- FeV₂Si₆ (C222, no. 21): PBE formation energy -0.41 eV per atom
- Ag₂LiSbS₃ (Cc, no. 9): r2SCAN+rVV10 formation energy -0.48 eV per atom
- PbF₄ (I4₁/amd, no. 141): r2SCAN+rVV10 shear modulus 31 GPa, Young's modulus 82 GPa
- AsSeI (C2/m, no. 12): r2SCAN+rVV10 volume 29.1 Å³ per atom; vs expt.: AsSeI (P21/c): volume 30.09 Å³/atom (diffraction)